{"compound": "CuBSe2", "space_group": "P3m1, trigonal", "method": "r2SCAN", "remark": "doubtful: it includes the strain energy of another functional's geometry", "enthalpy of formation [eV atom⁻¹]": 0.1}
{"compound": "CaAl2", "space_group": "I4/mmm, tetragonal", "system": "in the unit cell of CaCd2", "method": "PBEsol", "average distance from each atom to its closest neighbor [Å]": 3.010, "Al-site bond length averaged over the 13 nearest neighbours [Å]": 3.282}
{"compound": "HfSiC2", "space_group": "P63mc, hexagonal", "system": "-3% [11-20] uniaxial strain", "method": "HSE06@PBE", "calculated lowest direct bandgap [eV]": 1.534}
{"compound": "silica (SiO2)", "space_group": "P6222, hexagonal", "system": "biaxial ε∥ = -1%, (10-10) plane", "method": "HSE06@PBE", "calculated bandgap [eV]": 7.6, "experiment": "unstrained SiO2 (phase not stated): band gap = 9.0 eV (indirect)"}
{"compound": "Hf2NbO6", "space_group": "P-3m1, trigonal", "system": "-3.6% [0001] uniaxial strain", "method": "PBE", "calculated bandgap [eV]": 0.0}
{"compound": "CuZnO2", "space_group": "R3m, rhombohedral", "method": "PBEsol", "mean atomic volume [A^3/atom]": 11}
{"compound": "SrMgOS", "space_group": "R3m, rhombohedral", "method": "PBEsol", "enthalpy of formation [eV atom⁻¹]": -2.1}
{"compound": "ordered Sn0.5Ge0.25Si0.25O2", "space_group": "Pm, monoclinic", "system": "biaxial ε∥ = +0.75%, (001) plane", "method": "PBEsol", "a-axis length [Å]": 4.537, "unit-cell edge length b [Å]": 3.038, "c lattice constant [Å]": 9.089, "calculated density [g/cm³]": 6.179, "average distance from each atom to its closest neighbor [Å]": 1.903, "minimum distance from O to its nearest neighbors [Å]": 1.756}
{"compound": "ordered AlTe0.5Se0.5", "space_group": "R3m, rhombohedral", "method": "LDA", "remark": "without LO-TO splitting", "ω_max(Γ) [1/cm]": 456}
{"compound": "Ge2Sc2O5", "space_group": "P-3m1", "method": "LDA", "remark": "doubtful", "hole conductivity effective mass (directional harmonic mean) [m_0]": 1.757}
{"compound": "AlNbO4", "space_group": "Imm2", "system": "+3% biaxial strain in the (001) plane, other dimensions held", "method": "PBEsol", "calculated lowest direct bandgap [eV]": 3.536}
{"compound": "La5YO9", "space_group": "P3m1, trigonal", "method": "PBEsol", "a-axis length [Å]": 3.865, "c lattice constant [Å]": 17.97, "calculated density [g/cm³]": 6.624, "average distance from each atom to its closest neighbor [Å]": 2.376}
{"compound": "SiPN3", "space_group": "Amm2, orthorhombic", "method": "PBE0@PBE", "calculated lowest direct bandgap [eV]": 3.625}
{"compound": "cadmium telluride (CdTe)", "system": "at a pressure of 2 GPa", "method": "PBEsol", "mean atomic volume [A^3/atom]": 33, "experiment": "CdTe (F-43m) at ambient pressure: volume = 34.01 Å³/atom (diffraction)"}
{"compound": "lanthanum nickel borocarbide (LaNi2B2C)", "space_group": "I4/mmm, tetragonal", "method": "PBE", "mean atomic volume [A^3/atom]": 12}
{"compound": "Al4AsSb3", "space_group": "P-4m2", "system": "on the lattice of Ga4AsSb3", "method": "PBE", "hole conductivity effective mass (directional harmonic mean) [m_0]": 0.170}